Calculated properties

Formula; Symmetry; System; Functional; Remark; Result; experiment
HfZrSi2C4; P3m1; -; PET-OMat-S (machine-learned potential); -; "shear modulus (Hill average) 34.81 GPa; Young's modulus (Hill average) 97.32 GPa; elastic constant C11 279.1 GPa; elastic constant C12 93.42 GPa; elastic constant C13 89.89 GPa; elastic constant C33 329.2 GPa"; -
perovskite SrFeO3; -; magnetic ordering: UUD; DFT (LDA); -; magnetic moment 0.2 μB per atom; SrFeO3 (Pm-3m): saturation moment per atom = 0.7 μB (in a saturating field, 4 K, pulsed-field magnetization along [111])
Mn3Fe2Ni2; Imm2; pressure: 10 GPa; DFT-PBEsol; doubtful; "density of states within about 0.2 eV of the Fermi level 1.191 states/eV per atom; spin polarisation near the Fermi level 8.47 %; largest spin moment on one atom 1.648 μB"; -
Ti2Ru; P-3m1; -; MACE-MPA-0 (machine-learned potential); -; formation energy -0.5 eV per atom; -
KNbO3; Pm-3m; uniaxially strained by +0.5% along [001]; MACE-MPA-0 (machine-learned potential); -; "energy relative to the unstrained cell 0.322 meV/atom; uniaxial stress, positive in tension 1.520 GPa"; -
CsAlS2; C2/c; -2.25% [010] uniaxial strain, lateral dimensions fixed; DFT-r2SCAN; -; "hole mass (harmonic mean over directions) 1.945 m_e; energy relative to the unstrained cell 1.471 meV/atom; uniaxial stress, positive in tension -0.605 GPa"; -
IrBiS; P213; -; DFT-PBEsol; -; hole mass (harmonic mean over directions) 0.401 m_e; -
ZnGa3; P4/mmm; uniaxially strained by +1.5% along [110]; DFT-PBEsol; -; volume 17 Å³ per atom; -
FeCoAl; I4mm; -; WC; -; formation energy -0.3 eV per atom; -
AlPb2TaO6; Fm-3m; -; DFT-PBEsol; -; lowest optical phonon at the zone centre (negative if imaginary) 30.70 cm⁻¹; -
MoN; Pnma; -; DFT-PBEsol; -; volume 10 Å³ per atom; MoN (P63mc): volume = 10.01 Å³/atom (diffraction)
ZnBi2PbO6; R3; -; MACE-MPA-0 (machine-learned potential); -; "shear modulus (Hill average) 13.56 GPa; Young's modulus (Hill average) 38.09 GPa; elastic constant C11 143.2 GPa; elastic constant C12 90.58 GPa; elastic constant C13 29.11 GPa; elastic constant C33 76.80 GPa"; -
Rb2AgCrI6; P-3m1; FM state; DFT-r2SCAN; -; "lattice constant a 8.074 Å; lattice constant c 7.177 Å; density 4.476 g/cm³; mean distance to the nearest neighbour 3.021 Å"; -
WMoIr2Co4; Amm2; -0.5% equibiaxial strain in (001); DFT-PBEsol; -; magnetic moment 0.1 μB per atom; -
IrNi8; I4/mmm; -; DFT-r2SCAN; -; formation energy 0.0 eV per atom; -
CaNi2AlAs; I-4m2; -; DFT-r2SCAN; -; density of states within about 0.2 eV of the Fermi level 0.511 states/eV per atom; -
VCu3; Fm-3m; -; DFT-HSE06; -; formation energy 0.3 eV per atom; -
stannite Cu2CdGeSe4; -; -2% equibiaxial strain in (001); DFT-r2SCAN; -; volume 23 Å³ per atom; -
C14H12F4Br2N2; P2_1/c; -; rVV10; -; "shear modulus (Hill average) 6.49 GPa; Young's modulus (Hill average) 16.69 GPa; Poisson's ratio (Hill average) 0.286"; -
Ir4AgCu; Amm2; uniaxially strained by -1.2% along [010]; DFT-r2SCAN; -; "lattice constant a 4.503 Å; lattice constant b 7.949 Å; lattice constant c 4.770 Å; density 18.29 g/cm³; mean distance to the nearest neighbour 2.604 Å; shortest distance from Ag to its first shell of neighbours 2.677 Å"; -
TiMn2Te6; P-3m1; -; rev-vdW-DF2; -; magnetic moment 0.6 μB per atom; -
PtCd4; Ccce; -; DFT-r2SCAN; -; volume 24 Å³ per atom; -
Ir2Cu; P2/m; -; MACE-MPA-0 (machine-learned potential); -; "shear modulus (Hill average) 114.5 GPa; Young's modulus (Hill average) 301.7 GPa; Poisson's ratio (Hill average) 0.318; longitudinal speed of sound in a polycrystal 4.870 km/s; transverse speed of sound in a polycrystal 2.517 km/s; elastic Debye temperature 350.4 K"; -
Hg3ZnSe3Te; Pm; on the lattice of Cd3ZnSe3Te; DFT-HSE06; -; calculated smallest direct gap 0.374 eV; -